PBEsol gives NiAl4Si (P4/mmm, No. 123) a ΔEf of -0.24 eV per atom.
PBEsol predicts that ScNbMn2 (P4/mmm, No. 123) has an elastic constant C12 of 100.2 GPa, an elastic constant C13 of 84.55 GPa, an elastic constant C33 of 252.0 GPa, an elastic constant C44 of 37.16 GPa, a largest atomic spin magnetic moment of 0.914 μB and a polycrystalline Poisson's ratio ν (Hill average) of 0.335.
PBEsol gives La2PdSi3 (Pmm2, No. 25) ((001) biaxial strain, ε = +3%) a lowest zone-centre optic mode frequency (negative when imaginary) of 83.30 cm-1.
SG4 predicts that TlAlS2 (I4/mcm, No. 140) has a ΔEf of -0.74 eV per atom.
r²SCAN+rVV10 gives Cu3Au-type VPt3 (uniaxially strained by -1.5% along [001]) an atomic volume of 14.7 Å³/atom. In the lab, unstrained VPt3 (Pm-3m) shows a volume of 14.49 Å³/atom (diffraction).
r²SCAN gives K2PbSTe (P21/m, No. 11) a lattice constant a of 9.109 Å, a b of 4.535 Å, a unit cell dimension c of 9.797 Å, a ρ of 3.772 g/cc, a nearest-neighbor distance averaged over all atoms of 2.896 Å and a β angle of the conventional unit cell of 104.4 °.
PBEsol gives BaAl2Se4 (Ama2, No. 40) an atomic volume of 29.4 Å³/atom.
PBEsol predicts that Ti3Mo (Immm, No. 71) has an atomic volume of 16.1 Å³/atom.
LDA gives β-barium hexafluorozirconate (remark: doubtful: it relaxed to a cell whose proportions differ from the given one's by over 8%; without LO-TO splitting) a maximum zone-center phonon frequency (no LO-TO splitting) of 567 cm-1.
r²SCAN gives TlPS2TeSe (P1, No. 1) (remark: without LO-TO splitting) a maximum zone-center phonon frequency (no LO-TO splitting) of 521 cm-1.
HSE06 gives NaMg2GaO4 (I-42m) (remark: doubtful) a mh* (harmonic average over directions) of 6.881 mₑ.
r²SCAN+D3(BJ) gives CaB2HfO6 (R-3c, No. 167) (remark: doubtful: it includes the strain energy of another functional's geometry) a ΔEf of -3.21 eV per atom.
PBEsol gives RbLiSe (P4/nmm, No. 129) a ΔEf of -1.20 eV per atom.
PBEsol gives Mg3Cd2HgS6 (P3m1) a calculated band gap of 1.06 eV.
AM05 gives CuAgCdSnS2Se2 (P1, No. 1) an atomic volume of 24.0 Å³/atom.
WC predicts that TiV2Ir (F-43m, No. 216) has an average DOS within approximately ±0.2 eV of the Fermi level of 0.745 states/eV per atom and an average electron speed at the Fermi level of 3.700 10⁵ m/s.